{"formula": "AlBN2", "sg": "P3m1", "case": "-1.5% biaxial strain in the (0001) plane", "xc": "r²SCAN", "strain normal to the (0001) plane [%]": 0.378}
{"formula": "FeNi2Pt", "sg": "P-6m2", "case": "-1.2% uniaxial deformation along [1-100]", "xc": "EAM (force field)", "energy relative to the unstrained cell [meV/atom]": 0.591, "uniaxial stress, positive in tension [GPa]": -1.283}
{"formula": "F4MnNi", "sg": "Cmmm", "xc": "PBEsol", "volume [Å³ per atom]": 11.9}
{"formula": "Al2CuNi2Pt", "sg": "P-4m2", "case": "20 GPa", "xc": "r²SCAN", "volume [Å³ per atom]": 13.5}
{"formula": "AlN2Y", "sg": "P4/mmm", "xc": "PBEsol", "volume [Å³ per atom]": 11.9}
{"formula": "GaSbTe3", "case": "2D form", "xc": "PBE", "work function [eV]": 4.99}
{"formula": "P8Si3Zr3", "sg": "P-6", "case": "10 GPa", "xc": "PBEsol", "volume [Å³ per atom]": 16.8}
{"formula": "Cd2MgTe3", "sg": "P6_3mc", "xc": "PBE", "volume [Å³ per atom]": 35.7}
{"formula": "BInSb2", "sg": "P-4m2", "xc": "PBEsol", "remark": "without LO-TO splitting", "highest zone-center phonon [cm⁻¹]": 487}
{"formula": "Si8Ti7Zr", "sg": "Amm2", "xc": "r2SCAN+rVV10", "density of states within about 0.4 eV of the Fermi level [states/eV per atom]": 0.520}
{"formula": "ReSTe", "sg": "R3m", "xc": "r2SCAN+D3(BJ)", "lattice constant a [Å]": 3.276, "lattice constant c [Å]": 19.95, "density [g/cm³]": 9.293, "mean distance to the nearest neighbour [Å]": 2.491}
{"formula": "BiKMg", "sg": "P4/nmm", "xc": "PBE0", "calculated band gap [eV]": 1.63, "expt.": "band gap = 0.02 eV (single crystal, 5.2 K, scanning tunnelling spectroscopy)"}
{"formula": "S3Se5W4", "sg": "P3m1", "case": "+1.5% uniaxial deformation along [0001]", "xc": "HSE06@PBE", "calculated band gap [eV]": 1.24}
{"formula": "chalcopyrite lithium indium telluride", "xc": "PBE", "hole mass (harmonic mean over directions) [m_e]": 0.360}
{"formula": "Sb2S2Te", "sg": "I4/mmm", "case": "at 3 GPa", "xc": "RPBE", "remark": "doubtful", "density of states within about 0.2 eV of the Fermi level [states/eV per atom]": 0.119}
{"formula": "β-silicon nitride", "sg": "P6_3/m", "case": "-1% (10-10) biaxial strain", "xc": "PBEsol", "electron effective mass [electron masses]": 0.50, "expt.": "Si3N4 (amorphous): electron mass = 0.5 m_e (film, approximate value)"}
{"formula": "tantalum phosphide", "sg": "P-6m2", "case": "in the MoP lattice", "xc": "PBE", "density of states within about 0.2 eV of the Fermi level [states/eV per atom]": 0.152, "mean Fermi velocity [10⁵ m/s]": 4.573}
{"formula": "Pb2TiSnO6", "sg": "P4/mmm", "case": "on the lattice of Ca2TiSnO6", "xc": "PBEsol", "calculated smallest direct gap [eV]": 1.770}
{"formula": "N5Nb3V2", "sg": "I4/mmm", "case": "-1.5% equibiaxial strain in (001), other strain components zero", "xc": "PBEsol", "mean distance to the nearest neighbour [Å]": 2.084, "shortest distance from Nb to its first shell of neighbours [Å]": 2.108, "longest distance from Nb to its first shell of neighbours [Å]": 2.253}
{"formula": "As2AuCu3", "sg": "P-4m2", "xc": "WC", "density of states within about 0.2 eV of the Fermi level [states/eV per atom]": 0.358}
{"formula": "hafnium titanate", "sg": "Pmn2_1", "case": "under uniaxial strain of +3% in the [010] direction, other dimensions fixed", "xc": "CHGNet 0.3.0 (machine-learned potential)", "energy relative to the unstrained cell [meV/atom]": 1.647, "uniaxial stress, positive in tension [GPa]": 0.936}
{"formula": "AlLuP2", "sg": "P3m1", "xc": "PET-OMAD-S (machine-learned potential)", "elastic constant C44 [GPa]": 8.35, "Poisson's ratio (Hill average)": 0.393}
{"formula": "calcium sulfate", "sg": "F-43m", "case": "-0.5% uniaxial deformation along [001]", "xc": "PBEsol", "remark": "doubtful: differences from other cells or methods may come from unequal k-meshes, smearings or other settings; without LO-TO splitting", "highest zone-center phonon [cm⁻¹]": 1081, "expt.": "unstrained CaSO4 (Cmcm): highest zone-centre phonon = 1160 cm⁻¹ (Raman)"}
{"formula": "MgSnO2", "sg": "Pmm2", "case": "Pmm2 order with 67% unlike pairs", "xc": "r2SCAN+D3(BJ)", "energy relative to the Imma order [meV/atom]": 14.24}
{"formula": "HfSSe3Sn", "sg": "P3m1", "case": "-1.5% (0001) biaxial strain", "xc": "HSE06@PBE", "calculated smallest direct gap [eV]": 1.610}
{"formula": "spinel CaS4Y2", "xc": "PBE", "density [g/cm³]": 3.019, "mean distance to the nearest neighbour [Å]": 2.725, "lattice constant a [Å]": 11.51, "mean distance from the Y site to its 6 nearest neighbours [Å]": 2.754, "expt.": "CaS4Y2 (Yb3S4 type, Pnma): density = 3.48 g/cm³ (low-temperature modification, X-ray)"}
{"formula": "N6Nb3Ta2V", "sg": "P3m1", "case": "P3m1-ordered, unlike-pair fraction 0%", "xc": "r²SCAN", "density [g/cm³]": 10.22, "mean distance to the nearest neighbour [Å]": 2.198, "lattice constant a [Å]": 2.921, "lattice constant c [Å]": 34.11}
{"formula": "rhenium hexachloride", "sg": "R-3", "case": "-2% uniaxial deformation along [0001]", "xc": "LDA", "remark": "doubtful", "energy relative to the unstrained cell [meV/atom]": 1.553, "uniaxial stress, positive in tension [GPa]": -1.225}
{"formula": "AlB2GaN4", "sg": "P3m1", "case": "4 GPa", "xc": "revPBE+D3(BJ)", "density of states within about 0.2 eV of the Fermi level [states/eV per atom]": 0.362}
{"formula": "L10 NiFe", "sg": "P4/mmm", "case": "-4.5% biaxial strain in the (001) plane", "xc": "PBEsol", "lowest optical phonon at the zone centre (negative if imaginary) [cm⁻¹]": 205.8}
{"formula": "In5GaAs2P4", "sg": "P1", "case": "-3% uniaxial strain along [010]", "xc": "MACE-MPA-0+D3(BJ) (machine-learned potential)", "volume [Å³ per atom]": 25.4}
{"formula": "CsW3Cl9", "sg": "P-3", "case": "-1.6% biaxial strain in the (0001) plane", "xc": "PET-MAD-S 1.6 (machine-learned potential)", "volume [Å³ per atom]": 27.4}